Calculated properties

Within r2SCAN meta-GGA, In8OsGd2 (space group P4/mmm, No. 123) is found to have a K0 of 72 GPa.
FeMnTeO6 (space group Pc, No. 7) was studied in r2SCAN+U, where its computed energy gap equals 0.77 eV.
Cu6Os3W4Ti5 (space group P4mm, No. 99) was studied in DFT (PBE), where its magnetization M equals 0.00 μB per atom.
Cu2Te (space group P-3m1) was studied in HSE06 hybrid DFT, where its formation enthalpy equals -0.18 eV per atom. Measurements on Cu2Te (phase not stated) find a formation enthalpy of -10 kcal/mol, or -0.145 eV/atom (298 K).
Within r2SCAN+rVV10, PdK2I6 (space group P4/mnc, No. 128) is found to have a magnetization M of 0.00 μB per atom.
AlOCl (space group Pmmn, No. 59) was studied in r2SCAN+rVV10, where its frequency of the lowest-lying optic mode at the zone centre equals 126 cm-1 and its max. Gamma-point phonon frequency (incl. LO/TO splitting) equals 819 cm-1.
CrAuTl2F6 (space group Fm-3m, No. 225) was studied in r2SCAN+U, where its theoretical density equals 7.82 g cm⁻³ and its ΔE vs. competing phases equals 162 meV/atom.
Within r2SCAN meta-GGA, Lu3C2Cl (space group P-3m1) is found to have a magnetization M of 0.00 μB per atom.
CrCuO2 (space group P63/mmc, No. 194) was studied in r2SCAN+U, where its V/N equals 10.9 Å3/atom. In the lab, it shows a volume of 10.92 Å³/atom (diffraction).
Within HSE06 hybrid DFT, Zr2ICl5 (space group Amm2) is found to have a computed lowest direct bandgap of 0.99 eV.
Within DFT (PBE), Ag3Ba2P2I (space group R-3m, No. 166) is found to have a computed energy gap of 0.92 eV.
zincblende BeS was studied in DFT (PBE), where its formation enthalpy equals -1.07 eV per atom. Experiment gives it a formation enthalpy of -56.1 kcal/mol (sphalerite, powder).
ZrSiSb (space group P4/nmm) (compare: mixture) was studied in DFT (PBE), where its volume per atom (PBE) equals 20.49 Å3/atom and its energy of formation calculated with the PBE functional equals -0.599 eV per atom.
Within r2SCAN+rVV10, GaNi8V (space group P4/m, No. 83) is found to have a ΔE vs. competing phases of 73 meV/atom and a D(EF) of 0.96 per eV per atom.
Within r2SCAN+U, kamiokite (Mo3Fe2O8) is found to have a V/N of 11.3 Å3/atom. When Mo3Fe2O8 (P63mc) is measured, the volume is 11.16 Å³/atom (diffraction).
RuMg2LuO6 (space group R3, No. 146) was studied in r2SCAN meta-GGA, where its computed energy gap equals 1.42 eV.
Cs2GeBr6 (space group Fm-3m, No. 225) was studied in HSEsol, where its computed energy gap equals 1.99 eV.
Within r2SCAN meta-GGA, CoK3O4 (space group I-42m, No. 121) is found to have a computed lowest direct bandgap of 1.18 eV.
Within r2SCAN+U, OsFe2O6 (space group P-31m, No. 162) is found to have a formation enthalpy of -1.44 eV per atom.
Within HSEsol, AgSbSe2 (space group R-3m) is found to have a V/N of 22.9 Å3/atom.
Within r2SCAN+rVV10, ZnCN2 (space group I-4m2, No. 119) is found to have a shear modulus G of 17 GPa and an elastic modulus of 48 GPa.
NiCrGdB6 (space group Imm2, No. 44) was studied in r2SCAN meta-GGA, where its formation enthalpy equals -0.47 eV per atom.
Lu3K2CsO6 (space group C2/m, No. 12) was studied in HSE06 hybrid DFT, where its formation enthalpy equals -2.76 eV per atom.
Mn4RbAsSe3 (space group Cm, No. 8) was studied in r2SCAN+rVV10, where its maximum local moment m_max equals 4.21 μ_B, its volume magnetization μ0M equals 0.00 T and its E(lowest non-FM order) − E(FM) equals -195 meV per magnetic atom.